Simulation summary

| Formula | Space group | Case | Theory | Remark | Result | experiment |
|---|---|---|---|---|---|---|
| Hf2Mo3C4(31-2) | C2/m | - | RPBE | - | H adsorption energy (RPBE) -0.57 eV; N adsorption energy (RPBE) -0.78 eV; RPBE adsorption energy difference E_ads(H) − E_ads(N) 0.21 eV | - |
| H\|Ge1Si1\|Br at −2.5% strain with 20×10¹² holes per cm² | - | - | VASP (PBE, rigid bands) | - | Stark shift of E_g 41 meV | - |
| Ag3Mg2TaO6 | P6322 | - | r2SCAN meta-GGA | - | r2SCAN electronic dielectric constant 5.39 | - |
| La2AsO2 | Cmce | - | r2SCAN meta-GGA | - | mass density 5.68 g cm⁻³; signed distance to the hull of all other phases (positive above) 18 meV atom⁻¹; atomization energy per atom 6.25 eV/atom | - |
| MgTe–ZnTe alloy (10% ZnTe) doped with N to 10^15.6 cm⁻³ and grown at 300 °C, anion share 0.7 and a hydrogen partial pressure of 10^0 bar | - | - | VASP (PBEsol) | - | common logarithm of the number of holes per cubic centimeter 12.92; solute supersaturation Δμ 0.136 eV | - |
| HgBeGeS4(001) | I-4 | - | HSE06, with the vacuum from r2SCAN | - | ionization energy (HSE06) 7.17 eV; electron affinity (EA) from the HSE06 hybrid functional 4.55 eV | - |
| InSbO4 | Cmmm | - | DD-RSH-CAM with spin-orbit coupling | - | calculated smallest vertical gap relative to the band gap E_g, both from DD-RSH-CAM 0.00 eV | - |
| ScPO4 | Cmcm | spin-paired calculation | r2SCAN meta-GGA | - | mean atomic volume 11.8 Å³ per atom | ScPO4 (I41/amd): volume 10.43 Å³/atom (diffraction) |
| InOBr(001) | Pmmn | - | r2SCAN+rVV10 | - | IE (semilocal DFT) 7.51 eV; χ (semilocal DFT) 4.82 eV | - |
| Rh3Ru on Ru/Pt(111) | - | - | RPBE | - | normalized first moment of the d-projected DOS -1.86 eV; lowest ΔE for place exchange with the second layer 0.36 eV; OH adsorption energy minus the scaling prediction -0.16 eV | - |
| crystal of CuBr with lithium doping of 10^19.4 per cm³, thermally annealed at 200 °C following 212 °C growth at anion share 1 under hydrogen at 10^−3 bar | - | - | VASP (PBEsol with hybrid band edges) | hydrogen from H2 or its compound with the anion, whichever gives it the lower chemical potential; a lower limit | log10 of the solubility limit in cm⁻³ 21.50 | - |
| Si: the Si(001) surface with 1 Ge and 3 O added, and 1 Si removed, structure 31ef45 | - | - | Our DFT code (PBEsol) | - | energy relative to the initial configuration -4.97 eV | - |
| La2CuO4 | Cmce | - | r2SCAN meta-GGA | - | mean atomic volume 13.6 Å³ per atom | volume 13.63 Å³/atom (diffraction) |
| tetragonal LaOCl | - | - | DD-r2SCANH with spin-orbit coupling | - | DD-r²SCANH E_g(min. direct) − E_g(fundamental) 0.00 eV | - |
| fluorite-type BaF2 | - | - | r2SCAN meta-GGA | - | magnetization M 0.00 Bohr magnetons per atom | - |
| WZ AlAs(10-10) | - | - | HSE06, with the vacuum from r2SCAN+rVV10 | - | ionization energy (HSE06) 5.75 eV; HSE06 electron affinity of the most stable surface 3.36 eV | AlAs (F-43m): ionisation energy 6 eV, electron affinity 3.5 eV (approximate value) |
| RhOF | P21/c | - | TASK | - | calculated energy band gap 0.75 eV | - |
| MgTe, doped with 10^17.65 cm⁻³ Li, grown at 600 °C with anion share 1 | - | - | VASP (PBEsol with hybrid band edges) | in holes, at the solubility limit | log10 of the doping limit in cm⁻³ 10.88 | - |
| YBS3 | Pna21 | - | r2SCAN+rVV10 | - | calculated energy band gap 2.65 eV | - |
| SrBr2 | P-3m1 | - | r2SCAN meta-GGA | - | mean atomic volume 38.9 Å³ per atom | SrBr2 (P4/n): volume 32.22 Å³/atom (diffraction) |
| Ba2AlSbO6 | R-3m | - | r2SCAN meta-GGA | - | enthalpy of formation -2.71 eV/atom | - |
| OsZn2H6 | Fm-3m | - | HSE06 hybrid DFT | - | calculated energy band gap 3.21 eV | - |
| KSc2F7 | Cmmm | - | r2SCAN meta-GGA | - | shear modulus 38 GPa; Young modulus 99 GPa | - |
| LiI·H2O | Cmcm | - | r2SCAN meta-GGA | - | mass density 3.25 g cm⁻³; signed distance to the hull of all other phases (positive above) 1 meV atom⁻¹; atomization energy per atom 3.29 eV/atom | LiI(H2O) (phase not stated): density 3.13 g/cm³ |
| SnCl2F2 | I4/mmm | (001) surface | rev-vdW-DF2 | - | surface energy per unit area 0.07 J/m2 | - |
| aragonite-type BaCO3 | - | - | r2SCAN meta-GGA | - | mass density 4.29 g cm⁻³; signed distance to the hull of all other phases (positive above) -391 meV atom⁻¹; atomization energy per atom 6.09 eV/atom | density 4.3 g/cm³ (witherite) |
| antifluorite K2Se | - | As_Se defect | the study of a defect (r2SCAN+rVV10, against HSE06's band edges) | - | energy of formation of the defect with the Fermi energy at the gap centre, in the growth limit that favours it 0.77 eV | - |
| CsLiWO4 | C2221 | - | r2SCAN meta-GGA | - | enthalpy of formation -2.42 eV/atom | - |
| Tl2MgF4 | I4/mmm | - | r2SCAN+rVV10 | - | mean atomic volume 15.9 Å³ per atom | - |
| MgSb2As2 | P41212 | - | r2SCAN meta-GGA | - | magnetization M 0.00 Bohr magnetons per atom | - |
| HfO2: polar orthorhombic HfO2 with 1 La, 1 O and 1 Ta added, and 2 Hf removed, in charge state −2, structure a9087d | - | - | r2SCAN meta-GGA | - | energy relative to the initial configuration -0.48 eV | - |
| crystal of SnSe with sodium doping of 10^18.5 per cm³, thermally annealed at 250 °C following 300 °C growth at anion share 1 under hydrogen at 10^−2 bar | - | - | Our DFT code (r2SCAN) | - | common logarithm of the number of holes per cubic centimeter 19.38; log10 of the solubility limit in cm⁻³ 19.93; solute supersaturation Δμ -0.251 eV | - |